We ran r²SCAN on B2 CdTb and found that its average volume per atom is 26.1 A^3/atom. As measured, it has a volume of 26.03 Å³/atom (diffraction).
When orthorhombic CuLiS4Sb2 (space group #31) is calculated with r2SCAN+rVV10, the enthalpy of formation is -0.56 eV/atom.
We ran r²SCAN on orthorhombic BF4In (space group #62) and found that its average volume per atom is 15.4 A^3/atom. As measured, it has a volume of 16.09 Å³/atom (diffraction).
When rhombohedral CeKNaO6Te (space group #146) is calculated with HSE, the calculated bandgap energy is 3.94 eV.
We ran r²SCAN on BaPdHg (space group P-6m2) and found that its average volume per atom is 29.1 A^3/atom.
We ran HSE on rhombohedral KLuO2 (space group #166) and found that its net spin moment is 0.00 Bohr magnetons per atom.
When rhombohedral CaS2Y (space group #166) is calculated with r2SCAN+rVV10, the net spin moment is 0.00 Bohr magnetons per atom.
We ran r²SCAN on tetragonal Ga2MgN4Si (space group #121) and found that its conduction-band density of states effective mass is 0.28 m_e, its m*_e along the lightest axis is 0.27 m_e, its m*_e along the heaviest axis is 0.31 m_e, its interband spacing to the next-higher band at the electron band edge is 0.59 eV, its m*_DOS,h is 1.90 m_e and its m_h* along the lightest direction is 0.84 m_e.